- orthorhombic In2AuGaP4 (Pmm2), (100) in-plane biaxial strain of +2.4%: DFT (PBEsol) N(E) within ~0.2 eV of EF 0.391 states/eV per atom, energy relative to the unstrained structure 10.82 meV/atom, mean in-plane stress σ∥ (positive = tensile) 3.059 GPa
- orthorhombic iron diboride (Pnma), (010) in-plane biaxial strain of +2%: DFT (r2SCAN) energy relative to the unstrained structure 11.94 meV/atom, mean in-plane stress σ∥ (positive = tensile) 13.17 GPa
- alpha-PbO (P4/nmm), -1.5% biaxial strain in the (001) plane, other dimensions held: PET-OMat-S+D3(BJ) (machine-learned potential) (remark: without LO-TO splitting) highest optical phonon frequency at Γ 422 cm-1
- GaAlAsSb (R3m): DFT-LDA (remark: without LO-TO splitting) highest optical phonon frequency at Γ 330 cm-1
- trigonal Sn2CdS3 (P-3m1): SevenNet-l3i5 (machine-learned potential) (remark: without LO-TO splitting) highest optical phonon frequency at Γ 246 cm-1
- InGaSSe (P-6m2): SevenNet-l3i5+D3(BJ) (machine-learned potential) ΔHf -0.58 eV atom⁻¹
- rhombohedral CuNbO3 (R-3c): DFT (PBEsol) mass density 6.224 g/cm^3, average nearest-neighbor distance ⟨dNN⟩ 1.964 angstrom, unit-cell edge length a 5.148 angstrom, c 14.26 angstrom, avg. NN distance at the Cu site (3 neighbors) 1.955 angstrom
- hexagonal TiSiC2 (P6_3mc), (0001) in-plane biaxial strain of -1%: PET-MAD-S 1.6 (machine-learned potential) min. optical phonon freq. at Γ (imag. as negative) 123.5 cm-1
- zinc-blende gallium(III) nitride, +2.4% (110) biaxial strain, out-of-plane dimension fixed: DFT (PBEsol) energy relative to the unstrained structure 17.65 meV/atom, mean in-plane stress σ∥ (positive = tensile) 10.02 GPa
- inverse perovskite strontium lithium hydride: DFT (PBEsol) ΔHf -0.57 eV atom⁻¹
- cubic perovskite SrNbO3, (110) in-plane biaxial strain of -1.5%: DFT (PBEsol) mean atomic volume 12.8 Å3/atom [experimental value: unstrained SrNbO3 (Pnma): volume 13.07 Å³/atom (diffraction)]
- tetragonal ordered CaTi0.5Zr0.5O3 (P4/mmm), at 4.5 GPa: DFT (PBEsol) unit-cell edge length a 3.963 angstrom, c 7.859 angstrom, mass density 4.242 g/cm^3, average nearest-neighbor distance ⟨dNN⟩ 2.090 angstrom, avg. NN distance at the Ca site (12 neighbors) 2.796 angstrom
- ilmenite CdSnO3 (R-3), +0.8% uniaxial strain along [0001]: DFT (PBEsol) mean atomic volume 13.1 Å3/atom
- trigonal ordered Cd0.5Zn0.5S (P3m1), (0001) in-plane biaxial strain of +0.5%: DFT-LDA effective mass of electrons 0.14 m₀
- orthorhombic RePtS2Te2 (Imm2), (100) in-plane biaxial strain of -2%: DFT (PBEsol) N(E) within ~0.4 eV of EF 0.478 states/eV per atom, energy relative to the unstrained structure 4.664 meV/atom, mean in-plane stress σ∥ (positive = tensile) -1.638 GPa
- cubic zinc phosphide (Pn-3m): DFT (r2SCAN) unit-cell edge length a 5.647 angstrom, mass density 4.760 g/cm^3, average nearest-neighbor distance ⟨dNN⟩ 2.445 angstrom [experimental value: Zn3P2 (tetragonal D5_9 type, P42/nmc): density 4.55 g/cm³]
- trigonal Sn2CGe (P3m1): PET-OMat-S (machine-learned potential) mean atomic volume 22.8 Å3/atom
- hexagonal Ti4SiPd (P-6m2), keeping the Ru4SiPd lattice: DFT (r2SCAN) N(E) within ~0.2 eV of EF 0.749 states/eV per atom
- monoclinic AlGa2N3 (Cc), uniaxially strained by -1% along [100]: DFT (PBE) effective mass of electrons 0.22 m₀
- ZnSnPSb (Pmm2): DFT (PBEsol) ΔHf -0.04 eV atom⁻¹
- trigonal MoVS2Se2 (P3m1), (0001) in-plane biaxial strain of +1.2%: DFT-LDA maximum local spin moment 0.762 Bohr magnetons
- wurtzite zinc(II) selenide: revPBE+D3(BJ) mean atomic volume 22.4 Å3/atom [experimental value: volume 22.39 Å³/atom (diffraction)]
- wurtzite silicon carbide, starting from the wurtzite structure: PBE+D3 E − E(P63mc) 3.99 meV/atom
- monoclinic Zr3Si3N8 (C2): DFT (PBEsol) effective mass of electrons 0.65 m₀